Relaxed structures from a DFT study of Mo on Sc's site in Sc2O3 (Ia-3)

They can include metastable forms and reference structures, such as a clean host or a free molecule. Learned potentials proposed many of the starting structures, and made any amorphous part.

A periodic cell (MoO48Sc31, charge -3), relaxed in r2SCAN with forces of up to 0.29 eV/Å left:
80
Lattice="0 0 -9.8336 0 9.8336 0 9.8336 0 0" pbc="T T T"
Sc 2.38 2.767 -9.776
Sc 2.346 7.815 -9.761
Mo 0.293 0.021 -9.575
O 3.65 1.357 -8.974
O 6.294 3.637 -8.913
O 1.356 6.17 -8.932
O 8.414 8.521 -8.891
O 5.838 6.321 -8.55
O 4.028 8.502 -8.554
O 6.211 0.936 -8.451
O 8.792 1.496 -8.548
O 0.902 3.596 -8.545
O 8.494 5.801 -8.484
O 3.619 3.996 -8.426
O 1.392 8.612 -8.048
Sc 4.938 2.463 -7.749
Sc 9.765 7.355 -7.726
Sc 2.738 0.116 -7.507
Sc 7.781 0.01 -7.432
Sc 2.078 4.934 -7.393
Sc 7.014 4.905 -7.388
Sc 0.097 2.34 -7.106
Sc 4.899 7.43 -7.034
O 8.537 3.979 -6.323
O 3.619 5.866 -6.327
O 6.212 8.912 -6.316
O 1.325 0.911 -6.199
O 3.981 1.43 -6.22
O 5.855 3.532 -6.209
O 0.914 6.263 -6.2
O 8.861 8.408 -6.178
O 8.479 1.281 -5.858
O 1.413 3.609 -5.868
O 6.294 6.213 -5.865
O 3.55 8.548 -5.835
Sc 7.402 2.799 -4.95
Sc 2.444 7.036 -4.957
Sc 4.902 0.008 -4.943
Sc 2.453 2.092 -4.892
Sc 4.903 4.924 -4.93
Sc 9.83 4.876 -4.939
Sc 7.358 7.729 -4.919
Sc 0.009 9.806 -4.919
O 6.327 1.293 -3.991
O 3.523 3.641 -3.977
O 8.427 6.188 -4
O 1.389 8.522 -3.998
O 0.907 1.382 -3.629
O 8.882 3.508 -3.638
O 3.97 6.317 -3.64
O 5.846 8.453 -3.631
O 3.628 0.944 -3.53
O 6.199 3.981 -3.547
O 1.288 5.835 -3.542
O 8.539 8.874 -3.525
Sc 4.908 2.458 -2.815
Sc 0.014 7.367 -2.807
Sc 7.714 4.917 -2.478
Sc 7.067 0.007 -2.45
Sc 2.799 4.929 -2.433
Sc 2.069 9.813 -2.404
Sc 9.82 2.419 -2.088
Sc 4.887 7.389 -2.105
O 8.578 0.927 -1.367
O 1.273 3.998 -1.397
O 6.186 5.855 -1.409
O 3.639 8.908 -1.412
O 5.872 1.391 -1.326
O 3.984 3.537 -1.298
O 8.863 6.303 -1.313
O 0.91 8.419 -1.329
O 1.468 1.37 -1.061
O 8.409 3.631 -0.976
O 6.316 8.541 -0.968
O 3.509 6.224 -0.938
Sc 4.927 0.003 -0.023
Sc 7.385 2.095 -0.021
Sc 4.878 4.932 -0.005
Sc 9.814 4.921 -0.021
Sc 7.372 7.034 -0.007

A periodic cell (MoO48Sc31, charge -2, atomic moments summing to 1.1 μB), relaxed in r2SCAN with forces of up to 0.11 eV/Å left:
80
Lattice="0 0 -9.8336 0 9.8336 0 9.8336 0 0" pbc="T T T"
Sc 2.369 2.748 -9.766
Mo 0.08 0.155 -9.59
O 3.588 1.29 -8.94
O 6.276 3.642 -8.915
O 1.381 6.188 -8.927
O 8.435 8.537 -8.923
O 8.683 1.623 -8.558
O 5.843 6.308 -8.553
O 3.999 8.444 -8.563
O 6.176 0.921 -8.466
O 0.906 3.603 -8.545
O 8.527 5.847 -8.456
O 3.613 3.969 -8.434
O 1.364 8.743 -8.351
Sc 4.926 2.446 -7.747
Sc 9.816 7.383 -7.733
Sc 7.783 0.03 -7.437
Sc 2.773 0.054 -7.442
Sc 2.092 4.919 -7.388
Sc 7.031 4.897 -7.388
Sc 0.104 2.307 -7.127
Sc 4.919 7.396 -7.035
O 8.545 3.981 -6.318
O 3.629 5.856 -6.319
O 6.218 8.896 -6.322
O 1.344 0.861 -6.199
O 3.989 1.408 -6.217
O 5.862 3.517 -6.219
O 0.94 6.291 -6.211
O 8.898 8.408 -6.191
O 8.489 1.273 -5.854
O 1.416 3.599 -5.877
O 6.312 6.199 -5.863
O 3.537 8.541 -5.853
Sc 7.413 2.795 -4.957
Sc 4.923 -0.001 -4.945
Sc 2.457 2.088 -4.907
Sc 0.004 4.882 -4.948
Sc 4.917 4.909 -4.934
Sc 2.459 7.022 -4.931
Sc 7.379 7.725 -4.934
Sc 0.002 9.809 -4.913
O 6.331 1.283 -3.996
O 3.527 3.627 -3.987
O 8.453 6.202 -3.993
O 1.396 8.518 -3.96
O 0.926 1.388 -3.625
O 8.897 3.516 -3.644
O 3.981 6.297 -3.638
O 5.858 8.441 -3.638
O 3.631 0.93 -3.535
O 6.212 3.973 -3.549
O 1.292 5.841 -3.525
O 8.547 8.874 -3.513
Sc 4.911 2.452 -2.829
Sc 0.012 7.38 -2.778
Sc 7.722 4.926 -2.486
Sc 7.051 9.832 -2.456
Sc 2.801 4.891 -2.449
Sc 2.088 9.825 -2.449
Sc 9.821 2.441 -2.106
Sc 4.913 7.371 -2.123
O 8.546 0.97 -1.377
O 1.276 3.97 -1.387
O 6.193 5.849 -1.41
O 3.626 8.875 -1.415
O 5.822 1.361 -1.337
O 3.981 3.512 -1.3
O 8.879 6.313 -1.301
O 0.939 8.464 -1.253
O 1.432 1.304 -1.022
O 8.41 3.653 -0.981
O 3.514 6.196 -0.957
O 6.312 8.533 -0.965
Sc 7.318 2.138 -0.063
Sc 4.884 4.909 -0.007
Sc 9.815 4.92 -0.01
Sc 7.375 7.032 -0.002
Sc 2.433 7.727 -0.006
Sc 4.924 9.818 -0.015

A periodic cell (MoO48Sc31, charge -3), relaxed in r2SCAN with forces of up to 0.31 eV/Å left:
80
Lattice="0 0 -9.8336 0 9.8336 0 9.8336 0 0" pbc="T T T"
Sc 4.883 4.912 -9.825
Sc 9.813 4.928 -9.827
Sc 7.382 7.057 -9.817
Sc 2.408 7.776 -9.812
Sc 2.327 2.725 -9.715
Mo 0.188 0.241 -9.599
O 3.641 1.328 -8.944
O 6.286 3.644 -8.902
O 1.38 6.201 -8.918
O 8.452 8.555 -8.901
O 4.004 8.48 -8.552
O 6.193 0.915 -8.459
O 8.67 1.639 -8.471
O 0.887 3.65 -8.496
O 5.845 6.324 -8.538
O 3.614 3.982 -8.411
O 8.513 5.848 -8.447
O 1.361 8.704 -8.255
Sc 4.941 2.456 -7.743
Sc 9.801 7.389 -7.727
Sc 2.734 0.111 -7.492
Sc 7.788 0.039 -7.437
Sc 2.09 4.942 -7.376
Sc 7.031 4.903 -7.375
Sc 0.119 2.329 -7.105
Sc 4.91 7.42 -7.026
O 8.543 4.004 -6.285
O 3.636 5.865 -6.306
O 6.222 8.908 -6.317
O 1.34 0.88 -6.181
O 3.988 1.423 -6.217
O 5.866 3.526 -6.2
O 0.934 6.294 -6.192
O 8.886 8.422 -6.186
O 6.308 6.211 -5.851
O 8.491 1.282 -5.824
O 1.426 3.616 -5.846
O 3.546 8.543 -5.833
Sc 4.919 0.008 -4.951
Sc 2.459 2.092 -4.891
Sc 7.426 2.807 -4.927
Sc 0.009 4.885 -4.919
Sc 4.919 4.916 -4.92
Sc 2.461 7.027 -4.928
Sc 7.378 7.73 -4.921
Sc 0.004 9.816 -4.9
O 6.327 1.295 -3.989
O 3.53 3.635 -3.969
O 8.448 6.203 -3.976
O 1.386 8.509 -3.983
O 0.922 1.38 -3.632
O 8.91 3.519 -3.613
O 3.983 6.301 -3.622
O 5.857 8.444 -3.636
O 3.645 0.933 -3.543
O 6.214 3.982 -3.53
O 1.297 5.846 -3.505
O 8.543 8.873 -3.511
Sc 4.908 2.46 -2.808
Sc 0.015 7.386 -2.771
Sc 7.055 0.015 -2.452
Sc 7.732 4.918 -2.46
Sc 2.116 9.801 -2.462
Sc 2.805 4.901 -2.412
Sc 4.919 7.372 -2.107
Sc 0.029 2.4 -2.046
O 8.546 0.941 -1.381
O 6.2 5.856 -1.39
O 3.646 8.877 -1.416
O 5.835 1.378 -1.325
O 4.001 3.542 -1.292
O 1.283 3.999 -1.344
O 8.875 6.323 -1.289
O 0.937 8.467 -1.269
O 1.596 1.337 -1.129
O 8.416 3.652 -0.955
O 6.32 8.54 -0.963
O 3.517 6.217 -0.93
Sc 4.929 0 -0.018
Sc 7.37 2.118 -0.042

A periodic cell (MoO96Sc63, charge -3), relaxed in r2SCAN:
160
Lattice="-9.8336 -9.8336 0 -9.8336 0 -9.8336 0 -9.8336 -9.8336" pbc="T T T"
Mo -19.386 -19.609 -19.431
O -11.232 -11.151 -18.7
O -13.815 -13.356 -18.373
O -16.029 -15.666 -18.242
Sc -12.648 -14.758 -17.211
Sc -11.886 -9.832 -17.249
Sc -14.732 -12.283 -16.851
Sc -9.735 -7.488 -16.934
O -16.025 -13.802 -16.128
O -13.459 -10.77 -16.141
O -15.672 -18.24 -16.04
O -13.795 -16.134 -16.022
O -10.785 -11.257 -15.991
O -8.5 -8.914 -16.017
O -18.236 -16.036 -15.685
O -13.347 -13.461 -15.684
O -11.182 -8.56 -15.664
Sc -14.743 -9.833 -14.752
Sc -9.83 -4.943 -14.771
Sc -12.278 -16.857 -14.736
Sc -14.746 -14.748 -14.74
Sc -17.209 -12.648 -14.746
Sc -12.293 -11.935 -14.742
Sc -9.819 -9.852 -14.749
Sc -7.362 -7.729 -14.734
O -13.339 -18.375 -13.804
O -16.126 -16.029 -13.791
O -11.223 -13.47 -13.805
O -8.431 -11.14 -13.784
O -13.348 -8.553 -13.824
O -10.772 -16.151 -13.451
O -15.683 -13.348 -13.452
O -13.817 -11.224 -13.456
O -10.759 -6.324 -13.462
O -18.366 -13.829 -13.358
O -8.886 -8.452 -13.422
O -13.455 -15.687 -13.346
O -8.543 -13.823 -13.347
O -11.117 -10.787 -13.328
O -6.198 -8.897 -13.345
Sc -14.74 -17.215 -12.639
Sc -9.827 -12.305 -12.639
Sc -11.935 -14.752 -12.279
Sc -16.847 -14.732 -12.267
Sc -12.637 -9.836 -12.296
Sc -7.722 -9.843 -12.287
Sc -2.762 -9.828 -12.266
Sc -11.941 -4.924 -12.303
Sc -9.827 -17.243 -11.91
Sc -14.767 -12.284 -11.914
Sc -4.906 -12.299 -11.949
Sc -9.824 -7.386 -11.936
O -11.094 -18.713 -11.214
O -8.555 -15.648 -11.196
O -13.461 -13.818 -11.213
O -16.002 -10.765 -11.238
O -6.2 -10.78 -11.229
O -11.105 -8.91 -11.222
O -8.535 -5.877 -11.231
O -10.782 -13.336 -11.116
O -18.718 -11.26 -11.143
O -8.89 -11.235 -11.112
O -3.993 -8.461 -11.13
O -13.772 -8.431 -11.138
O -5.846 -6.315 -11.11
O -10.773 -3.548 -11.129
O -11.234 -16.015 -10.767
O -16.14 -13.458 -10.757
O -6.309 -13.456 -10.765
O -13.328 -11.124 -10.779
O -3.522 -11.129 -10.773
O -8.429 -8.558 -10.755
O -11.228 -6.223 -10.789
Sc -9.836 -14.738 -9.828
Sc -12.3 -12.642 -9.824
Sc -17.292 -11.88 -9.763
Sc -7.366 -11.936 -9.829
Sc -14.743 -9.83 -9.842
Sc -9.825 -9.838 -9.83
Sc -4.904 -9.84 -9.833
Sc -12.279 -7.735 -9.836
Sc -2.443 -7.735 -9.846
Sc -7.369 -7.03 -9.83
Sc -9.832 -4.928 -9.836
Sc -4.929 -4.902 -9.818
Sc -12.268 -2.803 -9.829
Sc -7.46 -16.92 -9.749
O -15.993 -8.471 -8.955
O -8.437 -13.427 -8.892
O -11.219 -11.118 -8.896
O -6.315 -8.554 -8.901
O -13.346 -6.209 -8.901
O -3.536 -6.203 -8.895
O -8.457 -3.704 -8.91
O -8.92 -16.036 -8.517
O -13.817 -13.354 -8.541
O -15.636 -11.171 -8.545
O -5.854 -11.232 -8.541
O -10.747 -8.445 -8.545
O -1.065 -8.333 -8.52
O -8.895 -6.348 -8.545
O -11.149 -4.051 -8.471
O -11.129 -13.787 -8.428
O -8.538 -10.762 -8.436
O -13.412 -8.894 -8.437
O -3.658 -8.915 -8.442
O -6.211 -5.869 -8.435
O -8.459 -1.213 -8.099
Sc -9.83 -12.287 -7.727
Sc -14.725 -7.373 -7.729
Sc -4.907 -7.387 -7.738
Sc -9.886 -2.491 -7.701
Sc -16.944 -9.714 -7.515
Sc -7.721 -14.738 -7.37
Sc -11.927 -9.833 -7.373
Sc -7.013 -9.835 -7.374
Sc -7.743 -4.928 -7.379
Sc -2.801 -4.929 -7.371
Sc -9.826 -7.385 -7.014
Sc -4.94 -2.42 -7.025
O -13.444 -10.765 -6.308
O -8.54 -8.913 -6.322
O -11.114 -5.86 -6.307
O -1.287 -5.849 -6.308
O -6.213 -3.985 -6.326
O -8.894 -13.353 -6.207
O -10.771 -11.236 -6.209
O -5.854 -8.444 -6.213
O -3.977 -6.324 -6.213
O -8.907 -3.579 -6.186
O -6.307 -11.122 -5.858
O -11.224 -8.546 -5.858
O -8.44 -6.233 -5.85
O -3.53 -3.632 -5.85
O -6.279 -1.301 -5.816
Sc -12.291 -11.948 -4.912
Sc -14.762 -9.837 -4.938
Sc -9.824 -9.845 -4.91
Sc -7.38 -7.753 -4.904
Sc -2.426 -7.037 -4.941
Sc -9.821 -4.935 -4.899
Sc -4.921 -4.924 -4.923
Sc -7.373 -2.805 -4.941
O -8.445 -11.139 -4.016
O -6.321 -6.216 -3.981
O -1.395 -3.643 -3.987
O -8.92 -8.447 -3.666
O -5.852 -3.536 -3.63
O -3.969 -1.398 -3.627
O -11.115 -10.782 -3.53
O -6.201 -8.904 -3.541
O -3.627 -5.862 -3.536
Sc -9.811 -12.293 -2.792
Sc -4.928 -7.381 -2.805
Sc -7.738 -9.865 -2.407
Sc -7.025 -4.936 -2.433
O -3.63 -3.987 -1.403
O -5.84 -6.303 -1.294
O -8.322 -8.466 -1.095
Sc -4.932 -4.934 -0.002

A periodic cell (MoO96Sc63, charge -2, atomic moments summing to 1.1 μB), relaxed in r2SCAN:
160
Lattice="-9.8336 -9.8336 0 -9.8336 0 -9.8336 0 -9.8336 -9.8336" pbc="T T T"
Mo -19.582 -19.522 -19.454
O -11.237 -11.118 -18.725
O -13.823 -13.356 -18.375
O -16.043 -15.691 -18.251
Sc -12.652 -14.746 -17.21
Sc -11.911 -9.807 -17.244
Sc -14.746 -12.282 -16.851
Sc -9.739 -7.506 -16.944
O -16.04 -13.802 -16.135
O -13.462 -10.766 -16.146
O -15.677 -18.256 -16.036
O -13.809 -16.137 -16.034
O -10.773 -11.247 -16.01
O -8.497 -8.953 -16.033
O -18.253 -16.052 -15.694
O -13.357 -13.46 -15.684
O -11.192 -8.553 -15.676
Sc -14.757 -14.748 -14.751
Sc -12.294 -11.929 -14.758
Sc -9.837 -4.942 -14.768
Sc -12.295 -16.856 -14.745
Sc -9.834 -14.751 -14.747
Sc -17.217 -12.646 -14.742
Sc -9.833 -9.846 -14.744
Sc -7.379 -7.734 -14.735
O -13.351 -18.379 -13.809
O -16.143 -16.033 -13.801
O -11.23 -13.461 -13.817
O -8.435 -11.136 -13.787
O -13.353 -8.545 -13.819
O -10.779 -16.142 -13.466
O -15.69 -13.353 -13.459
O -13.821 -11.222 -13.461
O -10.766 -6.313 -13.456
O -13.466 -15.687 -13.355
O -8.548 -13.823 -13.352
O -6.207 -8.9 -13.351
O -8.898 -8.443 -13.429
O -18.38 -13.812 -13.347
O -11.125 -10.782 -13.336
Sc -14.756 -17.213 -12.649
Sc -9.835 -12.297 -12.641
Sc -16.86 -14.745 -12.285
Sc -11.948 -14.738 -12.295
Sc -12.643 -9.831 -12.298
Sc -7.732 -9.838 -12.286
Sc -2.79 -9.832 -12.267
Sc -11.942 -4.917 -12.295
Sc -9.848 -17.215 -11.932
Sc -14.759 -12.283 -11.937
Sc -4.917 -12.298 -11.938
Sc -9.835 -7.378 -11.933
O -11.123 -18.686 -11.216
O -8.56 -15.68 -11.21
O -13.474 -13.809 -11.226
O -16.029 -10.769 -11.23
O -6.215 -10.783 -11.228
O -11.12 -8.899 -11.221
O -8.547 -5.86 -11.224
O -10.788 -13.334 -11.123
O -18.719 -11.207 -11.086
O -8.903 -11.228 -11.112
O -4.023 -8.467 -11.144
O -13.796 -8.436 -11.127
O -5.854 -6.31 -11.118
O -10.775 -3.529 -11.115
O -11.251 -16.002 -10.789
O -16.152 -13.459 -10.772
O -6.318 -13.465 -10.765
O -13.345 -11.122 -10.781
O -3.531 -11.125 -10.768
O -8.442 -8.548 -10.758
O -11.234 -6.209 -10.772
Sc -2.505 -7.696 -9.872
Sc -7.456 -16.913 -9.763
Sc -4.935 -14.767 -9.833
Sc -9.847 -14.741 -9.833
Sc -12.304 -12.641 -9.828
Sc -17.232 -11.931 -9.824
Sc -7.381 -11.94 -9.829
Sc -14.742 -9.835 -9.835
Sc -9.836 -9.835 -9.829
Sc -4.926 -9.837 -9.83
Sc -12.29 -7.73 -9.832
Sc -7.38 -7.021 -9.83
Sc -9.841 -4.917 -9.826
Sc -4.932 -4.903 -9.823
Sc -12.284 -2.796 -9.823
O -8.449 -13.437 -8.893
O -11.234 -11.118 -8.89
O -16.068 -8.533 -8.921
O -6.336 -8.548 -8.894
O -13.356 -6.206 -8.895
O -3.556 -6.189 -8.9
O -8.447 -3.664 -8.907
O -15.663 -11.211 -8.551
O -8.92 -16.058 -8.535
O -13.82 -13.351 -8.541
O -5.869 -11.232 -8.54
O -10.766 -8.44 -8.54
O -1.132 -8.254 -8.546
O -8.907 -6.323 -8.542
O -11.133 -13.796 -8.437
O -8.553 -10.766 -8.432
O -13.439 -8.896 -8.437
O -3.685 -8.902 -8.444
O -6.222 -5.854 -8.44
O -11.135 -3.993 -8.441
O -8.488 -1.079 -8.345
Sc -9.841 -12.292 -7.724
Sc -14.744 -7.377 -7.728
Sc -4.925 -7.38 -7.73
Sc -9.854 -2.446 -7.715
Sc -7.736 -14.745 -7.371
Sc -16.898 -9.779 -7.43
Sc -11.939 -9.834 -7.368
Sc -7.027 -9.833 -7.37
Sc -7.739 -4.916 -7.376
Sc -2.803 -4.934 -7.37
Sc -9.835 -7.378 -7.015
Sc -4.93 -2.442 -7.023
O -13.457 -10.77 -6.305
O -8.552 -8.903 -6.31
O -11.125 -5.856 -6.312
O -1.291 -5.846 -6.305
O -6.21 -3.982 -6.313
O -8.9 -13.356 -6.201
O -10.774 -11.23 -6.198
O -5.866 -8.437 -6.203
O -3.982 -6.32 -6.207
O -8.901 -3.539 -6.201
O -11.231 -8.545 -5.852
O -8.444 -6.213 -5.852
O -3.527 -3.629 -5.851
O -6.317 -11.119 -5.847
O -6.307 -1.289 -5.848
Sc -12.293 -11.947 -4.906
Sc -9.837 -9.838 -4.907
Sc -4.913 -9.826 -4.921
Sc -7.381 -7.733 -4.908
Sc -2.427 -7.029 -4.942
Sc -4.917 -4.922 -4.917
Sc -7.376 -2.807 -4.924
Sc -4.926 -0.003 -4.924
O -8.45 -11.129 -3.974
O -6.316 -6.208 -3.976
O -1.391 -3.629 -3.971
O -8.912 -8.438 -3.647
O -5.858 -3.53 -3.625
O -3.977 -1.397 -3.622
O -11.121 -10.774 -3.514
O -6.209 -8.897 -3.525
O -3.627 -5.857 -3.527
Sc -9.827 -12.277 -2.771
Sc -4.923 -7.375 -2.804
Sc -7.742 -9.837 -2.441
Sc -7.031 -4.937 -2.437
O -3.634 -3.983 -1.393
O -5.862 -6.32 -1.281
O -8.401 -8.521 -1.025

A periodic cell (MoO96Sc63, charge -3), relaxed in r2SCAN:
160
Lattice="-9.8336 -9.8336 0 -9.8336 0 -9.8336 0 -9.8336 -9.8336" pbc="T T T"
Mo -19.515 -19.446 -19.447
O -11.235 -11.123 -18.716
O -13.82 -13.356 -18.372
O -16.039 -15.683 -18.238
Sc -11.888 -9.794 -17.264
Sc -12.646 -14.745 -17.208
Sc -14.732 -12.275 -16.851
Sc -9.713 -7.512 -16.948
O -16.026 -13.794 -16.128
O -13.45 -10.762 -16.146
O -15.673 -18.243 -16.034
O -13.796 -16.131 -16.025
O -10.769 -11.238 -16.006
O -8.483 -8.947 -16.004
O -18.241 -16.041 -15.675
O -13.348 -13.454 -15.681
O -11.176 -8.552 -15.647
Sc -12.282 -11.926 -14.757
Sc -9.835 -4.94 -14.766
Sc -12.278 -16.855 -14.73
Sc -14.746 -14.746 -14.746
Sc -17.211 -12.646 -14.742
Sc -9.825 -9.843 -14.739
Sc -7.37 -7.729 -14.73
O -13.354 -18.377 -13.815
O -16.132 -16.026 -13.794
O -11.221 -13.462 -13.813
O -8.429 -11.138 -13.779
O -13.347 -8.543 -13.818
O -10.764 -16.147 -13.451
O -15.683 -13.35 -13.454
O -13.813 -11.222 -13.463
O -10.765 -6.31 -13.451
O -8.892 -8.44 -13.417
O -13.456 -15.685 -13.348
O -18.376 -13.812 -13.345
O -8.543 -13.824 -13.346
O -11.119 -10.785 -13.331
O -6.203 -8.897 -13.347
Sc -14.749 -17.212 -12.646
Sc -9.829 -12.302 -12.638
Sc -11.929 -14.752 -12.286
Sc -16.856 -14.735 -12.278
Sc -12.638 -9.829 -12.3
Sc -7.728 -9.836 -12.284
Sc -2.787 -9.825 -12.273
Sc -11.947 -4.912 -12.293
Sc -9.809 -17.259 -11.885
Sc -14.75 -12.286 -11.931
Sc -4.915 -12.301 -11.943
Sc -9.832 -7.374 -11.931
O -11.133 -18.708 -11.232
O -8.556 -15.66 -11.179
O -13.465 -13.813 -11.222
O -16.008 -10.774 -11.238
O -6.213 -10.784 -11.232
O -11.115 -8.897 -11.221
O -8.545 -5.86 -11.225
O -10.785 -13.332 -11.119
O -18.711 -11.219 -11.108
O -8.9 -11.226 -11.111
O -4.027 -8.465 -11.145
O -13.783 -8.432 -11.132
O -5.855 -6.307 -11.117
O -10.78 -3.527 -11.118
O -11.245 -16.001 -10.775
O -16.147 -13.453 -10.766
O -6.314 -13.46 -10.764
O -13.333 -11.121 -10.784
O -3.533 -11.127 -10.778
O -8.439 -8.546 -10.754
O -11.234 -6.209 -10.774
Sc -2.465 -7.712 -9.875
Sc -4.942 -14.773 -9.832
Sc -9.844 -14.745 -9.822
Sc -12.301 -12.642 -9.827
Sc -17.248 -11.901 -9.816
Sc -7.376 -11.938 -9.829
Sc -14.74 -9.828 -9.839
Sc -9.833 -9.833 -9.828
Sc -4.917 -9.837 -9.838
Sc -12.288 -7.728 -9.832
Sc -7.378 -7.017 -9.828
Sc -9.842 -4.91 -9.829
Sc -4.929 -4.902 -9.821
Sc -12.281 -2.781 -9.815
Sc -7.502 -16.945 -9.721
O -8.443 -13.422 -8.888
O -11.228 -11.115 -8.894
O -16.019 -8.504 -8.929
O -6.331 -8.547 -8.9
O -13.349 -6.203 -8.893
O -3.559 -6.195 -8.905
O -8.449 -3.671 -8.916
O -15.653 -11.189 -8.556
O -8.931 -16.01 -8.491
O -13.822 -13.349 -8.541
O -5.866 -11.231 -8.54
O -3.684 -8.918 -8.453
O -10.759 -8.438 -8.542
O -1.175 -8.2 -8.473
O -8.907 -6.324 -8.544
O -11.14 -4.009 -8.451
O -11.137 -13.784 -8.429
O -8.548 -10.76 -8.434
O -13.422 -8.893 -8.437
O -6.221 -5.856 -8.438
O -8.473 -1.129 -8.278
Sc -9.837 -12.29 -7.723
Sc -14.736 -7.371 -7.725
Sc -4.913 -7.383 -7.741
Sc -9.864 -2.436 -7.725
Sc -16.934 -9.733 -7.485
Sc -7.728 -14.736 -7.365
Sc -11.936 -9.833 -7.369
Sc -7.02 -9.831 -7.372
Sc -7.744 -4.908 -7.38
Sc -2.803 -4.939 -7.373
Sc -9.831 -7.376 -7.014
Sc -4.942 -2.429 -7.028
O -13.457 -10.769 -6.309
O -8.549 -8.905 -6.32
O -11.118 -5.855 -6.305
O -1.296 -5.83 -6.291
O -6.212 -3.981 -6.318
O -8.894 -13.349 -6.197
O -10.779 -11.234 -6.204
O -5.86 -8.438 -6.214
O -3.981 -6.324 -6.21
O -8.905 -3.545 -6.198
O -11.229 -8.544 -5.857
O -8.438 -6.217 -5.856
O -3.534 -3.63 -5.855
O -6.307 -11.117 -5.849
O -6.305 -1.291 -5.845
Sc -12.297 -11.949 -4.909
Sc -9.836 -9.84 -4.907
Sc -4.898 -9.821 -4.928
Sc -7.382 -7.741 -4.908
Sc -2.42 -7.029 -4.942
Sc -9.825 -4.925 -4.902
Sc -4.921 -4.924 -4.92
Sc -7.376 -2.804 -4.932
Sc -4.936 -0.003 -4.937
O -8.459 -11.142 -4.005
O -6.32 -6.213 -3.977
O -1.395 -3.631 -3.972
O -8.913 -8.452 -3.668
O -5.858 -3.536 -3.626
O -3.982 -1.399 -3.631
O -11.125 -10.779 -3.524
O -6.196 -8.904 -3.546
O -3.628 -5.857 -3.531
Sc -9.824 -12.273 -2.771
Sc -4.932 -7.375 -2.8
Sc -7.718 -9.864 -2.455
Sc -7.031 -4.947 -2.423
O -3.635 -3.983 -1.393
O -5.847 -6.31 -1.286
O -8.262 -8.501 -1.123

A periodic cell (MoO48Sc31, charge -2, net moment 1 μB), relaxed in HSE06:
80
Lattice="0 0 -9.8336 0 9.8336 0 9.8336 0 0" pbc="T T T"
Sc 2.361 2.742 -9.763
Mo 0.072 0.145 -9.624
O 3.592 1.293 -8.94
O 6.273 3.637 -8.914
O 1.378 6.189 -8.918
O 8.423 8.527 -8.887
O 5.843 6.306 -8.553
O 3.997 8.452 -8.561
O 6.182 0.922 -8.472
O 8.679 1.608 -8.535
O 0.906 3.61 -8.541
O 8.522 5.852 -8.462
O 3.608 3.963 -8.436
O 1.357 8.739 -8.355
Sc 4.922 2.441 -7.753
Sc 9.819 7.383 -7.734
Sc 2.755 0.057 -7.453
Sc 7.783 0.03 -7.441
Sc 2.09 4.915 -7.388
Sc 7.024 4.902 -7.388
Sc 0.109 2.307 -7.134
Sc 4.915 7.4 -7.034
O 8.531 3.994 -6.306
O 3.628 5.857 -6.314
O 6.221 8.894 -6.318
O 1.342 0.866 -6.196
O 3.981 1.401 -6.227
O 5.862 3.521 -6.225
O 0.941 6.284 -6.213
O 8.901 8.419 -6.191
O 8.496 1.274 -5.858
O 1.411 3.593 -5.879
O 6.304 6.207 -5.864
O 3.537 8.533 -5.855
Sc 7.414 2.801 -4.957
Sc 4.919 9.83 -4.951
Sc 2.455 2.081 -4.908
Sc 0.002 4.881 -4.947
Sc 4.917 4.909 -4.933
Sc 2.46 7.016 -4.928
Sc 7.383 7.731 -4.934
Sc 0.004 9.816 -4.91
O 6.32 1.287 -4.001
O 3.531 3.622 -3.983
O 8.453 6.204 -3.989
O 1.389 8.516 -3.966
O 0.928 1.379 -3.622
O 8.897 3.52 -3.641
O 6.215 3.974 -3.551
O 3.982 6.293 -3.633
O 5.858 8.442 -3.638
O 3.629 0.929 -3.542
O 1.296 5.841 -3.531
O 8.545 8.877 -3.516
Sc 4.91 2.45 -2.83
Sc 0.014 7.38 -2.787
Sc 7.043 0.003 -2.458
Sc 7.729 4.922 -2.481
Sc 2.805 4.892 -2.445
Sc 2.087 9.818 -2.441
Sc 9.828 2.437 -2.102
Sc 4.914 7.372 -2.115
O 8.531 0.987 -1.395
O 1.276 3.977 -1.381
O 6.197 5.851 -1.404
O 3.633 8.876 -1.406
O 5.827 1.364 -1.335
O 3.981 3.52 -1.305
O 8.878 6.317 -1.303
O 0.969 8.436 -1.268
O 1.449 1.317 -1.037
O 8.424 3.656 -0.976
O 3.521 6.198 -0.952
O 6.314 8.533 -0.965
Sc 7.339 2.134 -0.056
Sc 4.883 4.904 -0.007
Sc 9.821 4.926 -0.008
Sc 7.375 7.032 -0.002
Sc 2.433 7.726 -0.002
Sc 4.926 9.821 -0.011
